{"formula": "luzonite-type In3GaAs4", "sg": "P-43m", "case": "-3% uniaxial strain along [110]", "xc": "DFT-LDA", "energy relative to the unstrained cell [meV/atom]": 5.860, "uniaxial stress, positive in tension [GPa]": -2.515}
{"formula": "InCuGeS4", "sg": "No. 82", "case": "(001) biaxial strain, ε = +2.4%", "xc": "GGA-PBE", "strain normal to the (001) plane [%]": -2.765}
{"formula": "8H-ZnS", "case": "(0001) biaxial strain, ε = -1%", "xc": "SevenNet-l3i5 (machine-learned potential)", "energy relative to the unstrained cell [meV/atom]": 1.762, "mean in-plane stress, positive in tension [GPa]": -1.423}
{"formula": "In4Se3S", "sg": "No. 156", "xc": "r2SCAN+D3(BJ)", "electron effective mass [electron masses]": 0.13}
{"formula": "Sc4InN5", "sg": "R-3m", "case": "+0.75% uniaxial strain along [11-20]", "xc": "r²SCAN", "theoretical band gap [eV]": 0.85}
{"formula": "TiHfSe4", "sg": "No. 65", "xc": "DFT-LDA", "formation energy [eV per atom]": -1.11}
{"formula": "GaIn6BN8", "sg": "No. 111", "xc": "MACE-MPA-0 (machine-learned potential)", "volume [Å³ per atom]": 13.7}
{"formula": "VTaNbC3", "sg": "P3m1", "xc": "rSCAN", "density of states within about 0.4 eV of the Fermi level [states/eV per atom]": 0.422}
{"formula": "C14 Cr2Nb", "xc": "GGA-PBEsol", "volume [Å³ per atom]": 13.5, "experimental value": "Cr2Nb (Fd-3m): volume 14.13 Å³/atom (diffraction)"}
{"formula": "Zn2CdMgO4", "sg": "No. 38", "case": "(001) biaxial strain, ε = +2.4%", "xc": "PBEsol+D3", "hole mass (harmonic mean over directions) [m_e]": 0.506, "energy relative to the unstrained cell [meV/atom]": 8.151, "mean in-plane stress, positive in tension [GPa]": 4.074}
{"formula": "NbW3S8", "sg": "Pmm2", "xc": "rVV10", "density of states within about 0.4 eV of the Fermi level [states/eV per atom]": 0.227}
{"formula": "GeSn5N8", "sg": "No. 82", "xc": "GGA-PBE", "bulk modulus [GPa]": 89}
{"formula": "cuprite Cu2O", "xc": "GGA-PBE", "theoretical smallest direct gap [eV]": 0.598, "experimental value": "band gap 2.1 eV (298 K)"}
{"formula": "C", "case": "two-dimensional structure, uniaxial strain εxx = +3%, x ∥ shortest lattice vector", "xc": "DFT-LDA", "energy relative to the unstrained cell [meV/atom]": 24.20, "uniaxial stress, positive in tension [N/m]": 9.791}
{"formula": "SrHfO3", "sg": "Imma", "xc": "GGA-PBE", "remark": "without LO-TO splitting", "highest zone-center phonon [cm⁻¹]": 796}
{"formula": "AgCuCs6O2", "sg": "No. 187", "case": "(0001) biaxial strain, ε = -1%", "xc": "HSE", "remark": "doubtful: the differences between the cells may be largely numerical noise or rounding", "theoretical smallest direct gap [eV]": 2.316}
{"formula": "In2PBi", "sg": "R3m", "case": "-2.4% uniaxial strain along [11-20], other dimensions held", "xc": "GGA-PBEsol", "density of states within about 0.2 eV of the Fermi level [states/eV per atom]": 0.167, "mean Fermi velocity [10⁵ m/s]": 4.125, "energy relative to the unstrained cell [meV/atom]": 3.895, "uniaxial stress, positive in tension [GPa]": -1.685}
{"formula": "MoTiHfS6", "case": "two-dimensional structure", "xc": "GGA-PBEsol", "work function [eV]": 5.70}
{"formula": "AgLuS2", "sg": "No. 141", "case": "(100) biaxial strain, ε = -1.6%", "xc": "GGA-PBEsol", "volume [Å³ per atom]": 19.7}
{"formula": "Zn2MgO3", "sg": "No. 36", "case": "Cmc21-ordered, unlike-pair fraction 44%", "xc": "rigid-ion Morse (force field)", "volume [Å³ per atom]": 11.8}
{"formula": "Co2VTiSi2", "sg": "No. 11", "xc": "MACE-MPA-0 (machine-learned potential)", "volume [Å³ per atom]": 12.6}
{"formula": "δ-WN", "sg": "No. 187", "xc": "GGA-PBEsol", "density of states within about 0.2 eV of the Fermi level [states/eV per atom]": 0.491, "mean Fermi velocity [10⁵ m/s]": 7.333, "Drude plasma energy (mean over directions) [eV]": 8.515, "Drude plasma energy (in the basal plane) [eV]": 8.284, "Drude plasma energy (along c) [eV]": 8.960, "resistivity times mean free path, ρλ (mean over directions) [10⁻¹⁶ Ω m²]": 5.199}
{"formula": "Mg4MnS5", "sg": "No. 156", "xc": "GGA-PBEsol", "largest spin moment on one atom [μB]": 4.220}
{"formula": "VSe2", "case": "sheet, -1% biaxial strain in its plane", "xc": "rSCAN", "largest spin moment on one atom [μB]": 1.069, "energy relative to the unstrained cell [meV/atom]": 2.750, "mean in-plane stress, positive in tension [N/m]": -1.252}
{"formula": "LaC6", "sg": "No. 221", "xc": "PET-MAD-S 1.6 (machine-learned potential)", "formation energy [eV per atom]": 1.65}
{"formula": "AgZr2C", "sg": "No. 194", "case": "(0001) biaxial strain, ε = -1%", "xc": "PET-OMat-S (machine-learned potential)", "energy relative to the unstrained cell [meV/atom]": 2.338, "mean in-plane stress, positive in tension [GPa]": -2.179}
{"formula": "AlIn3P4", "sg": "No. 160", "xc": "PET-OMAD-S (machine-learned potential)", "volume [Å³ per atom]": 24.1}
{"formula": "SnSiO4", "sg": "No. 51", "case": "with the lattice vectors of GeSiO4", "xc": "SCAN", "electron effective mass [electron masses]": 0.62}
{"formula": "AlInO3", "sg": "No. 74", "xc": "GGA-PBEsol", "hole mass (harmonic mean over directions) [m_e]": 1.579}
{"formula": "Sn4CoTh", "sg": "No. 63", "xc": "AM05", "remark": "doubtful: it includes the strain energy of another functional's geometry", "formation energy [eV per atom]": -0.32}
{"formula": "cubic AlAs", "xc": "MS2", "energy relative to the P63/mmc structure [meV/atom]": -289.3}
{"formula": "CaPbTi2O6", "sg": "P4mm", "case": "at 10 GPa", "xc": "GLLB-SC", "remark": "doubtful", "electron effective mass [electron masses]": 0.82}